DFT results

orthorhombic Sr2SnZrO6 (Amm2) (8 GPa) was studied in DFT-PBE, where its volume per atom equals 13.6 Å3/atom.

tetragonal ordered Sn0.5Ge0.5P (I-42d) was studied in DFT (LDA) (remark: doubtful: it includes the strain energy of another functional's geometry), where its enthalpy of formation equals 0.14 eV per atom.

A sheet of arsenic trisulfide (uniaxially strained in-plane by +2%, normal to a shortest lattice vector, remaining dimensions unchanged) was studied in DFT-PBEsol, where its ionization potential equals 5.83 eV.

Within DFT-PBE, 3C-silicon carbide (F-43m) is found to have a volume per atom of 10.5 Å3/atom. In experiments on it, the volume is 10.35 Å³/atom (diffraction).

WSe3 (P-421m) was studied in DFT (LDA) (remark: doubtful: the gap is so narrow that the bands may be crossed or inverted), where its calculated band-gap energy equals 0.03 eV.

trigonal ordered Ga0.5Al0.5As (P-3m1) was studied in LDA+SOC, where its DOS within ~0.2 eV of EF equals 0.378 states/eV per atom and its average Fermi velocity equals 7.083 10⁵ m/s.

Within SevenNet-l3i5 (machine-learned potential), monoclinic Y2GeSiO7 (Cm) (remark: without LO-TO splitting) is found to have a maximum zone-center phonon frequency (no LO-TO splitting) of 981 cm^-1.

orthorhombic Bi3Cu3Sn2 (Pmm2) was studied in vdW-DF-C09 (remark: doubtful: it relaxed to a cell whose proportions differ from the given one's by over 8%), where its enthalpy of formation equals 0.23 eV per atom.

A sheet of Be2SnSe6O was studied in DFT-PBE, where its CBM depth below vacuum equals 4.51 eV.

Within MACE-MPA-0 (machine-learned potential), HgSnSe2 (R-3m) is found to have an enthalpy of formation of -0.27 eV per atom.

Within DFT-HSE06, rhombohedral ordered PbTe0.5S0.5 (R-3m) is found to have a calculated minimum direct band gap of 0.929 eV.

Nowotny–Juza lithium zinc phosphide (ε = +2.25% along [110], all other strain components zero) was studied in DFT-PBEsol, where its static relative permittivity equals 15.9. When unstrained LiZnP (zincblende, F-43m) is measured, the static permittivity is 9.6.

Within PET-OMAD-S (machine-learned potential), cinnabar mercury telluride is found to have a minimum optical phonon frequency ω_min at the Γ point (imaginary modes negative) of 17.79 cm^-1.

Within DFT-PBEsol, hexagonal VSiC2 (P63mc) is found to have an enthalpy of formation of 0.14 eV per atom.

Within r2SCAN+D3(BJ), In7GaTe4Se4 (Pm) (-2% uniaxial strain along [100]) is found to have a largest Ga–ligand distance in the first coordination shell of 2.637 Å and a ⟨ε⊥⟩ of 0.582 %.

Within DFT-PBEsol, tetragonal ordered BaZr0.5Ti0.5O3 (P4mm) ((001)-plane biaxial strain: -3%) is found to have a calculated band-gap energy of 2.53 eV. In experiments on unstrained BaZr0.5Ti0.5O3 (alloy, Pm-3m), the band gap is 3.3 eV (diffuse reflectance).

Within rev-vdW-DF2, orthorhombic PdSeS (Pca21) ((001)-plane biaxial strain: +1%) is found to have a calculated band-gap energy of 0.00 eV. Measurements on unstrained PdSeS (PdS2 type) find a band gap of 0.65 eV.

cubic lead hafnate was studied in DFT-PBEsol, where its theoretical density equals 10.26 g/cc, its average nearest-neighbor distance ⟨dNN⟩ equals 2.233 Å, its a-axis lattice constant equals 4.125 Å and its mean distance d_avg of the 6 nearest atoms from the Hf site equals 2.062 Å.

Within optB88-vdW, rhombohedral PtCoCu2 (R3m) is found to have a DOS within ~0.2 eV of EF of 0.851 states/eV per atom, an average Fermi velocity of 3.638 10⁵ m/s, a spin polarization P close to the Fermi level of -59.89 % and a largest local spin magnetic moment μ_spin of 1.719 μB.

Within PET-OMAD-S (machine-learned potential), alpha-germanium is found to have a volume per atom of 22.8 Å3/atom. Measurements on Ge (Fd-3m) find a volume of 22.64 Å³/atom (298 K, diffraction).

Within DFT-PBEsol, cubic strontium hafnate (+1.6% [110] uniaxial strain) is found to have a calculated band-gap energy of 3.64 eV. Experiment gives unstrained SrHfO3 (cubic perovskite, Pm-3m) a band gap of 6.1 eV.

Within SevenNet-0 (machine-learned potential), cubic PtCu3 (Pm-3m) is found to have a volume per atom of 12.9 Å3/atom.

Within DFT-PBEsol, Mg2Cd2SSeTe2 (Pmm2) (-1% biaxial strain in the (001) plane) (remark: doubtful) is found to have a hole conductivity effective mass (directional harmonic mean) of 0.292 m0.

CuAu-ordered In0.5Ga0.5Sb was studied in DFT-r2SCAN, where its volume per atom equals 32.0 Å3/atom.